First-principles data

| Compound | Space group | Case | Theory | Remark | Result | measured |
|---|---|---|---|---|---|---|
| L12 MnNi3 | Pm-3m, No. 221 | biaxial ε∥ = -0.8%, (001) plane | MEAM (force field) | - | atomic volume 11.2 Å³/atom | unstrained MnNi3 (Pm-3m): volume 11.60 Å³/atom (diffraction) |
| orthorhombic ClO2Rb | Cmcm, No. 63 | - | HSE06+BSE | - | lowest direct exciton binding energy 3.398 eV; excitation energy of the lowest-lying bright excitonic state 3.870 eV | - |
| triclinic AgCdKSSe | P-1, No. 2 | - | r²SCAN | without LO-TO splitting | ω_max(Γ) 337 cm^-1 | - |
| triclinic As2CdCuHgO8 | P1, No. 1 | - | r2SCAN+D3(BJ) | - | atomic volume 13.6 Å³/atom | - |